## K2Ca(SO4)2·H2O [P2_1/m]
the RPA on the volume (on r2SCAN's orbitals) results
volume by the RPA: 13.09 Å³ per atom
experimental value: volume 13.08 Å³/atom (diffraction)

## Th2NiC [Cmcm]
the RPA on the volume (on r2SCAN's orbitals) results
volume by the RPA: 20.42 Å³ per atom

## SrCaTi2O6 [Cmcm]
the RPA on the volume (on r2SCAN's orbitals) results
volume by the RPA: 11.55 Å³ per atom

## MgAl2GeO6 [R-3]
the RPA on the volume (on r2SCAN's orbitals) results
volume by the RPA: 9.01 Å³ per atom

## BiInO3 [Pna2_1]
the RPA on the volume (on r2SCAN's orbitals) results
volume by the RPA: 14.03 Å³ per atom
experimental value: volume 13.99 Å³/atom (diffraction)

## Na3LiFe4O12 [R3]
the RPA on the volume (on r2SCAN's orbitals) results
volume by the RPA: 10.72 Å³ per atom

## Mg3Co2H12 [P-4m2]
the RPA on the volume (on r2SCAN's orbitals) results
volume by the RPA: 7.32 Å³ per atom

## U4Co4GaAl [P4/m]
the RPA on the volume (on r2SCAN's orbitals) results
volume by the RPA: 17.18 Å³ per atom

## Hf2Sn4Nb2O13 [P1]
the RPA on the volume (on r2SCAN's orbitals) results
volume by the RPA: 14.70 Å³ per atom

## PtAlO2 [R-3m]
the RPA on the volume (on r2SCAN's orbitals) results
volume by the RPA: 10.46 Å³ per atom

## CsRb2In6 [I4/mmm]
the RPA on the volume (on r2SCAN's orbitals) results
volume by the RPA: 40.56 Å³ per atom

## Re2Ru3Os2Ir5 [Amm2]
the RPA on the volume (on r2SCAN's orbitals) results
volume by the RPA: 14.06 Å³ per atom

## Ru2Be17 [R-3m]
the RPA on the volume (on r2SCAN's orbitals) results
volume by the RPA: 8.58 Å³ per atom

## La2HfO5 [C2/c]
the RPA on the volume (on r2SCAN's orbitals) results
volume by the RPA: 14.06 Å³ per atom

## Cs2SnI4Cl2 [I4/mmm]
the RPA on the volume (on r2SCAN's orbitals) results
volume by the RPA: 39.60 Å³ per atom

## Sr2Zr7O16 [R-3]
the RPA on the volume (on r2SCAN's orbitals) results
volume by the RPA: 12.66 Å³ per atom

## AgBI4 [I-4]
the RPA on the volume (on r2SCAN's orbitals) results
volume by the RPA: 35.10 Å³ per atom

## ScSi [Immm]
the RPA on the volume (on r2SCAN's orbitals) results
volume by the RPA: 18.71 Å³ per atom

## Ta3Nb2Ir15 [R-3m]
the RPA on the volume (on r2SCAN's orbitals) results
volume by the RPA: 14.79 Å³ per atom

## post-perovskite MgGeO3 [Cmcm]
the RPA on the volume (on r2SCAN's orbitals) results
volume by the RPA: 9.09 Å³ per atom
experimental value: MgGeO3 (C2/c): volume 10.88 Å³/atom (293 K, diffraction)

## Mg4(BH4)(BO3)2F [P2]
the RPA on the volume (on r2SCAN's orbitals) results
volume by the RPA: 13.46 Å³ per atom

## AgAlI4 [I-4]
the RPA on the volume (on r2SCAN's orbitals) results
volume by the RPA: 38.41 Å³ per atom

## LiCrHP2O7 [P-1]
the RPA on the volume (on r2SCAN's orbitals) results
volume by the RPA: 10.89 Å³ per atom

## K2Nb3SbO11 [P1]
the RPA on the volume (on r2SCAN's orbitals) results
volume by the RPA: 12.45 Å³ per atom

## FeCo8Ir3B4 [Pm]
the RPA on the volume (on r2SCAN's orbitals) results
volume by the RPA: 10.25 Å³ per atom

## Cs2PtI4Cl2 [C2/m]
the RPA on the volume (on r2SCAN's orbitals) results
volume by the RPA: 37.70 Å³ per atom

## B14Se5 [Cm]
the RPA on the volume (on r2SCAN's orbitals) results
volume by the RPA: 12.90 Å³ per atom

## Li5AsO [C2/c]
the RPA on the volume (on r2SCAN's orbitals) results
volume by the RPA: 12.45 Å³ per atom

## Fe2Co13 [P-1]
the RPA on the volume (on r2SCAN's orbitals) results
volume by the RPA: 11.15 Å³ per atom

## ZrNi4Ag [F-43m]
the RPA on the volume (on r2SCAN's orbitals) results
volume by the RPA: 13.16 Å³ per atom

## KNaMo2O6 [P4/mmm]
the RPA on the volume (on PBEsol's orbitals) results
volume by the RPA: 11.90 Å³ per atom

## Co3Ge [Cmcm]
the RPA on the volume (on r2SCAN's orbitals) results
volume by the RPA: 11.28 Å³ per atom